Simulation summary

Calculations on ordered BaZr0.75Ti0.25S3 (P21/c, #14) with r²SCAN+rVV10 yield a cell volume per atom of 24.2 A^3/atom. With r2SCAN, we obtain for Zr3Ti6SbO20 (P1, #1) a crystallographic density Dx of 5.10 g cm⁻³, a signed distance to the hull of all other phases (positive above) of 22 meV per atom and a cohesion energy of 6.73 eV/atom. With r²SCAN+D4, we obtain for the (0001) facet of Sb4Te (R-3m, #166) a γ_surf of 0.14 J/m^2. Experimentally, CsCdBr3 (P63/mmc) has an optical gap of 4.1 eV (experimental value quoted from earlier work). With DD-RSH-CAM with spin-orbit coupling, we obtain for cubic perovskite CsCdBr3 a calculated band gap of 3.25 eV. With r²SCAN+rVV10, we obtain for the (001) facet of Zn2Ga4Cr3Te12 (C2/m, #12) a γ_surf of 0.13 J/m^2. Calculations on Gd3Ir (Pnma) with r2SCAN yield a crystallographic density Dx of 9.82 g cm⁻³, a signed distance to the hull of all other phases (positive above) of 5 meV per atom, a cohesion energy of 5.33 eV/atom and an electronic density of states at the Fermi level N(EF) of 0.74 per eV per atom. With HSE06, we obtain for KPb5LuO12 (C2/m) a calculated band gap of 1.87 eV. With HSE06, we obtain for La4Al2O9 (P21/c, #14) a cell volume per atom of 15.7 A^3/atom. With r²SCAN+rVV10, we obtain for Ag2HgSnSe4 (Pmn21, #31) a bulk modulus of 45 GPa. Calculations on TiCo3Al2 (P-3m1) with r2SCAN yield a crystallographic density Dx of 6.49 g cm⁻³, a signed distance to the hull of all other phases (positive above) of 34 meV per atom, a cohesion energy of 4.89 eV/atom and an electronic density of states at the Fermi level N(EF) of 0.39 per eV per atom. When KNbO3 (orthorhombic, Amm2) is measured, the density is 4.621 g/cm³ (single crystal). With PBEsol, we obtain for KNbO3 (C2/c, #15) a crystallographic density Dx of 3.40 g cm⁻³ and a signed distance to the hull of all other phases (positive above) of 48 meV per atom. Calculations on WMo2GaSi5 (P1, #1) with r2SCAN yield a bulk modulus of 217 GPa. Calculations on Rb3CuSi4 (Pmmn, #59) with r2SCAN yield a crystallographic density Dx of 2.91 g cm⁻³, a signed distance to the hull of all other phases (positive above) of -20 meV per atom and a cohesion energy of 3.23 eV/atom. Calculations on Y5Ag2Sb (I4/mcm, #140) with r²SCAN+rVV10 yield a net spin moment of 0.00 Bohr magnetons per atom. Calculations on VNiSi (Pnma) with r2SCAN yield a crystallographic density Dx of 6.25 g cm⁻³, a signed distance to the hull of all other phases (positive above) of -54 meV per atom, a cohesion energy of 5.27 eV/atom and an electronic density of states at the Fermi level N(EF) of 0.22 per eV per atom. With r2SCAN, we obtain for the (101) facet of YOF (Pnma, #62) a γ_surf of 0.97 J/m^2. Calculations on LuMo(PO4)3 (R3c) with HSE06 yield a calculated band gap of 2.63 eV. With r²SCAN+rVV10, we obtain for CuAl5S8 (F-43m) a formation energy per atom of -1.20 eV/atom. With r2SCAN, we obtain for the (31-2) facet of La3BiO3 (C2/m, #12) a γ_surf of 0.62 J/m^2. Calculations on Si6P2S9 (C2, #5) with HSE06 yield a formation energy per atom of -0.55 eV/atom. With r2SCAN, we obtain for Mn3Al2Te6 (P-31c, #163) (remark: the magnetic order is undecided) a net spin moment of 1.18 Bohr magnetons per atom. Calculations on the (221) surface of LaNi4Ru (Cmmm) with r2SCAN yield a γ_surf of 1.85 J/m^2. Calculations on CsTa3Si6N12 (P-62m, #189) with r2SCAN (remark: the magnetic order is undecided) yield a largest atom-resolved magnetic moment of 0.06 Bohr magnetons, a μ0M of 0.02 T, an absolute DOS spin polarization at EF of 19 % and a ferromagnetic stabilization energy relative to the lowest competing magnetic order of 2 meV per magnetic atom. With HSE06, we obtain for In7Te8I5 (P1, #1) a calculated band gap of 1.83 eV. Calculations on the (110) facet of La5NSe4 (P-1, #2) with r2SCAN yield an electron work function of 2.16 eV. Calculations on ScGeH3CO3 (R-3, #148) with r²SCAN+D4 yield a modulus of rigidity (G) of 18 GPa and an elastic modulus (E) of 44 GPa. When TaN (hexagonal, P-62m) is measured, the cohesive energy is 7.8 eV per atom (atomization enthalpy at 298 K, thermochemical cycle). When TaN (phase not stated) is measured, the density is 14.1 g/cm³ (X-ray density). With r²SCAN+rVV10, we obtain for WC-type TaN a crystallographic density Dx of 15.12 g cm⁻³, a cohesion energy of 7.99 eV/atom and an electronic density of states at the Fermi level N(EF) of 0.027 per eV per atom. With r2SCAN, we obtain for the (1-11) facet of ordered Hf0.5Zr0.5O2 (P-1, #2) a γ_surf of 1.20 J/m^2. With r2SCAN, we obtain for TiPt6Sn (R-3m, #166) a crystallographic density Dx of 17.67 g cm⁻³, a signed distance to the hull of all other phases (positive above) of 11 meV per atom, a cohesion energy of 5.91 eV/atom and an electronic density of states at the Fermi level N(EF) of 0.26 per eV per atom. Calculations on the (112) facet of V5W3Re10Al2 (I4/mmm, #139) with r2SCAN yield an electron work function of 4.05 eV. Calculations on Zr2Ni6Rh (C2/m, #12) with r2SCAN yield a bulk modulus of 198 GPa. Calculations on Y2HfO5 (C2/c, #15) with HSE06 yield a calculated Eg^dir of 6.41 eV, a crystallographic density Dx of 6.43 g cm⁻³ and a signed distance to the hull of all other phases (positive above) of 61 meV per atom.